Computed values

Within HSE, KCaI2Br (P1) (+3% biaxial strain in the (001) plane, other dimensions held) is found to have a calculated E$_g$ of 4.9 eV. In the lab, CuCNS (P63mc) shows a band gap of 3.6 eV. Within GGA-PBEsol, CuCNS (P63mc) is found to have a calculated E$_g$ of 1.9 eV. Within M06-SX, hexagonal AgCuAl$_2$O$_4$ (P$\bar{6}$m2) ((0001) in-plane biaxial strain of -3.6%, no out-of-plane cell relaxation) is found to have a calculated E$_g$ of 3.0 eV. Cs2Pd2PtSe4 (Fmmm) (+1.5% biaxial strain in the (010) plane) was studied in GGA-PBEsol, where its calculated E$_g$ equals 1.0 eV. thorite (ThSiO$_4$) was studied in r²SCAN, where its calculated E$_g$ equals 5.6 eV. Within vdW-DF-C09, orthorhombic SiSn (Pmma) ((001) plane strained biaxially by +3.6%) is found to have a calculated E$_g$ of 0.0 eV. monoclinic InGaB$_4$N$_6$ (Cm) was studied in GGA-PBEsol, where its calculated E$_g$ equals 0.6 eV. Experimentally, Mo2N (phase not stated) at ambient pressure has a band gap of 0 eV (a metal, no gap). Mo2N (R-3m) (at 8 GPa) was studied in DFT-LDA, where its calculated E$_g$ equals 0.0 eV. Within HSEsol, rhombohedral Cd$_3$ZnSTe$_3$ (R3m) is found to have a calculated E$_g$ of 1.0 eV. orthorhombic BAlAs$_2$ (Pmm2) was studied in DD-RSH-CAM, where its calculated E$_g$ equals 0.9 eV. In3NPAs (P3m1) (at 2 GPa) was studied in r²SCAN, where its calculated E$_g$ equals 0.0 eV. Experimentally, In0.8Ga0.2As (alloy, zinc blende, F-43m) has a band gap of 0.55 eV (film, 77 K, photoluminescence). Within mBEEF, tetragonal In$_4$GaAs$_5$ (I$\bar{4}$) (remark: doubtful: the gap is so narrow that the bands may be crossed or inverted) is found to have a calculated E$_g$ of 0.1 eV. Within GGA-PBEsol, tetragonal W$_3$MoRu$_2$ (P4/mmm) (same cell size and shape as Nb$_3$MoRu$_2$) is found to have a calculated E$_g$ of 0.0 eV. Within sX-LDA, tetragonal ZnY$_2$ScN (P4/mmm) is found to have a calculated E$_g$ of 0.0 eV. Within HSE, trigonal CuNiIn$_3$ (P3m1) (same cell size and shape as PdNiIn$_3$) is found to have a calculated E$_g$ of 0.0 eV. Within HSE, rhombohedral In$_3$AlAs$_3$Bi (R3m) is found to have a calculated E$_g$ of 0.0 eV.